Computed values

GGA-PBEsol gives monoclinic PtIrMn3Mo3 [Pm] a density of electronic states g(E) within roughly 0.2 eV on either side of the Fermi level of 1.167 states/eV per atom.
GGA-PBEsol gives cubic gallium antimonide (external pressure of 4 GPa) an average volume per atom of 26.7 Å3/atom.
GGA-PBEsol predicts that tetragonal Ni2Li2CS [P4mm] has a density of electronic states g(E) within roughly 0.2 eV on either side of the Fermi level of 0.417 states/eV per atom.
r²SCAN predicts that HfSiO4 [P2] has a calculated electronic band gap of 5.16 eV. As measured, HfSiO4 (amorphous) has a band gap of 6.0 eV.
PET-OMat-S (machine-learned potential) gives AuGaSTe [Aem2] (remark: without LO-TO splitting) a highest phonon wavenumber at q = 0 (without LO–TO splitting) of 301 cm^-1.
GGA-PBEsol gives a freestanding sheet of VS2 (vanadium disulfide) (in the NbS2 lattice) a net magnetic moment μ of 0.28 Bohr magnetons per atom.
revPBE predicts that orthorhombic TaTiSi4 [F222] (-2.4% uniaxial deformation along [100]) has a density of electronic states g(E) within roughly 0.2 eV on either side of the Fermi level of 0.282 states/eV per atom.
GGA-PBEsol gives fcc silver an average volume per atom of 16.6 Å3/atom. As measured, it has a volume of 16.87 Å³/atom (diffraction).
PBEsol0 gives rhombohedral CdPbSeTe [R3m] ([0001] axis strained by +1.6%, remaining dimensions unchanged) a calculated electronic band gap of 1.10 eV.
GGA-PBEsol predicts that triclinic AlGa3In2As6 [P1] (biaxial ε∥ = +2.4%, (001) plane) (remark: doubtful: it relaxed to a cell whose proportions differ from the given one's by over 8%) has a strain-induced change in total energy of 11.84 meV per atom and a mean in-plane stress σ∥ (positive = tensile) of 3.175 GPa.
GGA-PBE gives orthorhombic ordered Hf0.25Zr0.75O2 [C222] (biaxial ε∥ = +0.75%, (001) plane) an a of 5.739 angstrom, a b-axis length of 10.81 angstrom, a c of 5.643 angstrom, a D_calc of 5.502 g/cm3, an avg. NN distance rNN of 2.081 angstrom and a shortest bond length from Hf to its first coordination sphere of 2.077 angstrom.
GGA-PBEsol predicts that rhombohedral HfLi8O6 [R-3] (biaxial ε∥ = +2.4%, (0001) plane) (remark: doubtful) has an average electron effective mass of 0.65 m_e.
GGA-PBEsol predicts that tetragonal Y2PCl3 [P4/mmm] (under biaxial strain of -4.5% in the (100) plane, other dimensions fixed) has a density of electronic states g(E) within roughly 0.2 eV on either side of the Fermi level of 0.216 states/eV per atom, a strain-induced change in total energy of 70.34 meV per atom and a mean in-plane stress σ∥ (positive = tensile) of -10.44 GPa.
GGA-PBEsol predicts that rock-salt barium oxide [Fm-3m] has a VRH Poisson's ratio of 0.289, an aggregate compressional wave velocity VP of 4.618 km/s, an isotropic aggregate VS of 2.515 km/s and a Debye temperature from elastic wave velocities of 303.1 K. Measurements on it find a Poisson's ratio of 0.297 (rock salt, 298 K, adiabatic, Hill average of single-crystal constants, ultrasonic pulse), a longitudinal speed of sound of 4.489 km/s (rock salt, 280 K, adiabatic, Hill average of single-crystal constants, ultrasonic pulse), a transverse speed of sound of 2.473 km/s (rock salt, 280 K, adiabatic, Hill average of single-crystal constants, ultrasonic pulse) and a Debye temperature of 320 K.
GGA-PBEsol predicts that tetragonal ordered Ga0.5Al0.5P [P-4m2] has an average volume per atom of 20.3 Å3/atom.
GGA-PBE predicts that BaLuAl4Ge4 [P2/m] has a calculated electronic band gap of 0.00 eV.
GGA-PBE predicts that a freestanding sheet of Sb2STe2 (isotropic in-plane strain of +2.4%) has a valence band maximum below the vacuum level of 5.32 eV.
GGA-PBE gives monoclinic InScSi2O7 [C2] an average electron effective mass of 0.55 m_e.
GGA-PBEsol gives rhombohedral NaInO2 (sodium indate) [R-3m] a calculated smallest direct gap of 0.903 eV. As measured, NaInO2 (rhombohedral delafossite, R-3m) has a band gap of 3.9 eV (powder, diffuse reflectance spectroscopy).
GFN1-xTB (tight binding) gives wurtzite GaP [P63mc] an isotropic shear modulus μ (Hill approximation) of 38.92 GPa, an E_Hill of 98.31 GPa, an elastic stiffness c11 of 125.7 GPa, an elastic stiffness c12 of 46.41 GPa, an elastic stiffness c13 of 32.81 GPa and an elastic stiffness c33 of 146.5 GPa. When GaP (F-43m) is measured, the shear modulus is 55.3 GPa (isotropic average of measured elastic constants). When GaP (zincblende, F-43m) is measured, the Young's modulus is 142.9 GPa (isotropic polycrystal average).
rigid-ion Morse (force field) gives trigonal CoMgO2 [P3m1] (remark: not the ground state) an isotropic shear modulus μ (Hill approximation) of 31.41 GPa, an E_Hill of 86.52 GPa, an elastic stiffness c11 of 170.6 GPa, an elastic stiffness c12 of 111.3 GPa, an elastic stiffness c13 of 98.68 GPa and an elastic stiffness c33 of 124.0 GPa.
PBE0@PBE predicts that MoSSe [P-6m2] has a calculated smallest direct gap of 2.180 eV.
GFN1-xTB (tight binding) predicts that hexagonal ordered Si0.5Ge0.5 [P63/mmc] has an isotropic shear modulus μ (Hill approximation) of 42.37 GPa, an E_Hill of 111.8 GPa, an elastic stiffness c11 of 155.6 GPa, an elastic stiffness c12 of 57.27 GPa, an elastic stiffness c13 of 77.89 GPa and an elastic stiffness c33 of 206.6 GPa.
GGA-PBEsol predicts that trigonal ordered Cd0.5Zn0.5Se0.25S0.25Te0.5 [P3m1] (in the Hg2Zn2SeSTe2 lattice) has a calculated smallest direct gap of 0.585 eV.